DFT results

| crystal | symmetry | system | theory | remark | result | experiment |
|---|---|---|---|---|---|---|
| CrCeAsS | P4/nmm, tetragonal | - | DFT-PBEsol | - | theoretical density 6.512 g/cm^3; average nearest-neighbor distance 2.614 Å; unit cell dimension a 4.136 Å; c lattice constant 8.916 Å; average nearest-neighbor distance at the 4-coordinate Ce site 2.713 Å | - |
| Ge$_2$ZrTiO$_6$ | P4mm, tetragonal | - | DFT (LDA) | - | theoretical density 5.066 g/cm^3; average nearest-neighbor distance 1.968 Å; unit cell dimension a 3.826 Å; c lattice constant 8.518 Å; average nearest-neighbor distance at the 4-coordinate Ge site 2.222 Å | - |
| B2 CoFe | Pm-3m | -2% biaxial strain in the (001) plane | DFT-PBEsol | - | theoretical density 8.827 g/cm^3; average nearest-neighbor distance 2.413 Å; shortest Fe nearest-neighbour distance 2.413 Å; maximum distance from Fe to its first-shell neighbors 2.413 Å; out-of-plane strain normal to (001) 2.521 % | unstrained CoFe (wairauite, Pm-3m): density = 8.2 g/cm³ |
| InGaAsSb | R3m, rhombohedral | - | DFT-PBE | - | theoretical density 5.305 g/cm^3; average nearest-neighbor distance 2.590 Å; unit cell dimension a 4.387 Å; c lattice constant 21.48 Å; average nearest-neighbor distance at the 4-coordinate In site 2.733 Å | - |
| Hg$_2$STe | R$\bar{3}$m, rhombohedral | - | DFT-PBEsol | - | theoretical density 9.846 g/cm^3; average nearest-neighbor distance 2.823 Å; unit cell dimension a 4.018 Å; c lattice constant 20.29 Å; min. NN distance for Hg 2.772 Å | - |
| CsCl-type AlSc | - | - | DFT-PBEsol | - | theoretical density 3.189 g/cm^3; average nearest-neighbor distance 2.898 Å; unit cell dimension a 3.346 Å; average nearest-neighbor distance at the 8-coordinate Al site 2.898 Å | a = 3.388 Å |
| Cu$_2$Pt | Immm, orthorhombic | - | DFT-PBE | doubtful | theoretical density 13.44 g/cm^3; average nearest-neighbor distance 2.628 Å | - |
| GeSiO4 | P321 | P321 order with 62% unlike pairs | DFT (r2SCAN) | - | theoretical density 2.742 g/cm^3; average nearest-neighbor distance 1.645 Å; unit cell dimension a 5.092 Å; c lattice constant 17.77 Å | - |
| Sr2CaTi3O9 | Cmmm | - | DFT (LDA) | - | theoretical density 4.899 g/cm^3; average nearest-neighbor distance 2.076 Å; unit cell dimension a 5.439 Å; unit cell dimension b 16.30 Å; c lattice constant 3.845 Å; average nearest-neighbor distance at the 6-coordinate Ti site 1.922 Å | - |
| MgCd2ZnTe4 | Cm | - | DFT (r2SCAN) | - | theoretical density 5.168 g/cm^3; average nearest-neighbor distance 2.736 Å; unit cell dimension a 15.06 Å; unit cell dimension b 4.533 Å; c lattice constant 7.884 Å; β (conventional cell) 99.90 degrees | - |
| CuF | P6$_3$mc, hexagonal | - | DFT (r2SCAN) | - | theoretical density 6.045 g/cm^3; average nearest-neighbor distance 1.910 Å; unit cell dimension a 2.788 Å; c lattice constant 6.737 Å; min. NN distance for Cu 1.910 Å | - |
| CoFeB$_2$ | Pmn2$_1$, orthorhombic | - | DFT-PBE | - | theoretical density 7.200 g/cm^3; average nearest-neighbor distance 1.959 Å | - |
| AlCuTe$_2$ | R$\bar{3}$m, rhombohedral | - | DFT-PBE | - | theoretical density 6.311 g/cm^3; average nearest-neighbor distance 2.825 Å; unit cell dimension a 4.013 Å; c lattice constant 19.57 Å; average nearest-neighbor distance at the 6-coordinate Cu site 2.817 Å | AlCuTe2 (chalcopyrite, I-42d): density = 5.5 g/cm³ |
| Co$_2$PdPtSi$_4$ | Pm, monoclinic | - | DFT-PBE | - | theoretical density 8.206 g/cm^3; average nearest-neighbor distance 2.326 Å; unit cell dimension a 5.303 Å; unit cell dimension b 3.417 Å; c lattice constant 5.938 Å; β (conventional cell) 90.78 degrees | - |
| FeSi-type RuSi | P2$_1$3, cubic | - | DFT-PBE | - | theoretical density 8.079 g/cm^3; average nearest-neighbor distance 2.394 Å; unit cell dimension a 4.735 Å; average nearest-neighbor distance at the 7-coordinate Ru site 2.545 Å | density = 8.25 g/cm³ (FeSi type), a = 4.703 Å (FeSi type) |
| Al$_2$Co$_4$NbTi | R$\bar{3}$m, rhombohedral | - | DFT-PBE | - | theoretical density 6.956 g/cm^3; average nearest-neighbor distance 2.536 Å; unit cell dimension a 4.172 Å; c lattice constant 20.45 Å; average nearest-neighbor distance at the 8-coordinate Co site 2.555 Å | - |